First-principles data

HSE06 run on tetragonal Mg4PtCu [I422, no. 97], (100) surface, film 6.4 angstroms in thickness finished: computed Eg = 0.00 eV
PBEsol+D3(BJ) run on rhombohedral MgZn6Se7 [R3m, no. 160], neutral Zn monovacancy (VZn) (site 3 of 6), 42-atom host supercell, chemical potentials taken from the elemental phases (remark: doubtful: it includes the strain energy of another functional's geometry) finished: formation enthalpy = 3.57 eV
r²SCAN run on monoclinic NiAu2Ag3Pd6In3 [Cm, no. 8] (remark: doubtful: the run may have ended in a false, metastable or unconverged electronic or spin state) finished: N(E) within ~0.4 eV of EF = 0.596 states/eV per atom, spin polarization around the Fermi energy = -30.28 %, largest local spin magnetic moment μ_spin = 0.979 μ_B, mixing energy relative to AuAgPd2In and NiAgPd2In in the R3m structure = 16.67 meV atom⁻¹
r²SCAN run on tetragonal CsRb3Te2Cl8Br4 [P-4m2, no. 115] finished: average electron effective mass = 0.55 mₑ
rSCAN run on triclinic RbK3Sn2I12 [P1, no. 1] (remark: doubtful: it includes the strain energy of another functional's geometry) finished: mixing energy relative to K2SnI6 and Rb2SnI6 in the P21/c structure = 1.116 meV atom⁻¹
HSE06 run on MnCo4Ni4, (100) slab, ~11 Å thick, indexed on the ordered crystal's axes, outermost Ni replaced by Pd finished: net spin moment = 1.59 Bohr magnetons per atom
PBEsol run on Y2Sc4P2As3Sb [Cm] finished: volume = 21.3 A^3/atom
PBEsol run on rhombohedral KBiSe2 [R3m, no. 160], (11-20) surface, film 4.2 angstroms in thickness finished: ionisation energy = 4.61 eV
r²SCAN run on TiPd2 [I4/mmm], Lu substituting for Pd, 1 in 18 finished: N(E) within ~0.4 eV of EF = 0.533 states/eV per atom
PBEsol run on tetragonal ordered In0.6Ga0.4P [I-4m2, no. 119] (remark: doubtful) finished: mean clamped-ion dielectric constant = 11.53, long-wavelength index of refraction (isotropic average) = 3.395
r²SCAN run on orthorhombic CeNiAl4 [Cmcm, no. 63] finished: volume = 17.4 A^3/atom [lab value: volume 18.17 Å³/atom (diffraction)]
r²SCAN run on MgSc5Se6 [C2/m], neutral Se vacancy (site 2 of 2), 36-atom cell finished: average outward relaxation of the first-neighbor shell around the defect = -0.172 angstrom, maximum displacement of a host atom from its unrelaxed position = 1.154 angstrom
MACE-MPA-0 (machine-learned potential) run on rhombohedral Sr2CaAs2O8 [R-3m, no. 166] finished: volume = 14.1 A^3/atom
PBEsol run on tetragonal Mg2AuAg [P4/mmm, no. 123], neutral Mg monovacancy (VMg), 32 atoms per supercell finished: N(E) within ~0.4 eV of EF = 0.284 states/eV per atom
HSE06 run on monoclinic ZrSnS3Se [C2/m, no. 12], In on the Sn site (InSn) (next to 4 S and 2 Se), on 1 of 4 sublattice sites finished: computed max. energy gap near EF = 0.876 eV, computed energy gap between occupied and unoccupied states = 0.000 eV
HSE06 run on trigonal CsFeS2O8 [P-3, no. 147], neutral O monovacancy (VO) (2-fold site), 36-atom host supercell, chemical potentials taken from the elemental phases (remark: not the ground state) finished: formation enthalpy = 2.93 eV
HSE06 run on rhombohedral WSi4C5 [R3m, no. 160], Sn on the Si site (SnSi) (site 4 of 4), on 1 of 16 sublattice sites (remark: doubtful: the cells may differ in a second way, such as a distortion that only some of them made, so their differences needn't come from the stated change) finished: N(E) within ~0.4 eV of EF = 0.174 states/eV per atom
r²SCAN run on monoclinic Ba2Pt2Ga2SnPbGe2 [C2, no. 5] finished: volume = 23.9 A^3/atom
rev-vdW-DF2 run on orthorhombic Mg8AuAl2 [Immm, no. 71], (001) surface, film 21.4 angstroms in thickness finished: computed Eg = 0.00 eV
PBEsol run on cubic MnCdAl4O8 [F-43m, no. 216] finished: longitudinal acoustic velocity (polycrystalline average) = 7.840 km/s, S-wave velocity of the polycrystalline material = 3.938 km/s, ΘD (elastic) = 606.3 K
rev-vdW-DF2 run on tetragonal CaY2Ru [P4/mmm, no. 123], (110) surface, film 12.0 angstroms in thickness finished: computed Eg = 0.00 eV
PBEsol run on rhombohedral CoCuSn4 [R-3m, no. 166], (11-20) surface, film 6.6 angstroms in thickness finished: N(E) within ~0.2 eV of EF = 0.774 states/eV per atom
r2SCAN+SOC run on tetragonal Au4Cu3 [I4/mmm, no. 139], (100) surface, film 4.4 angstroms in thickness (remark: doubtful: it includes the strain energy of another functional's geometry) finished: surface formation energy = 1.38 J/m^2
HSE06+D3 run on tetragonal BaO (barium monoxide) [P4/nmm, no. 129] finished: volume = 20.4 A^3/atom
HSE03 run on rhombohedral Lu2O3 (lutetia) [R-3c, no. 167], (0001) surface, film 9.8 angstroms in thickness (remark: doubtful: it includes the strain energy of another functional's geometry) finished: surface formation energy = 1.64 J/m^2
PBEsol run on tetragonal Y3Rh2Sn [P4/mmm, no. 123], (110) surface, film 9.5 angstroms in thickness finished: surface formation energy = 1.18 J/m^2
SevenNet-l3i5 (machine-learned potential) run on rhombohedral Pd3AuSn2Sb6 [R-3, no. 148], Cu on the Pd site (CuPd), on 1 of 6 sublattice sites finished: substitution energy E_sub = 1.13 eV
HSE06 run on KAsF6 [R-3m], (11-20) surface, 15.0 Å film finished: surface formation energy = 0.07 J/m^2
optB88-vdW run on hexagonal VCoSi [P63mc, no. 186], (11-20) surface, film 7.7 angstroms in thickness (remark: doubtful: it includes the strain energy of another functional's geometry) finished: surface formation energy = 2.72 J/m^2
LDA run on triclinic Sn3PtSSe7 [P1, no. 1], Cl on the Se site (ClSe) (site 7 of 7), on 1 of 14 sublattice sites finished: computed energy gap between occupied and unoccupied states = 0.000 eV
PBEsol run on tetragonal SrPt2GaGe [P4/nmm, no. 129], (100) surface, film 6.5 angstroms in thickness (remark: doubtful) finished: N(E) within ~0.2 eV of EF = 0.422 states/eV per atom
PET-MAD-S 1.6 (machine-learned potential) run on tetragonal Ba4Sr5Ir [I4/mmm, no. 139], neutral native Sr interstitial (Sr_i), 30-atom host supercell, chemical potentials taken from the elemental phases finished: formation enthalpy = 1.62 eV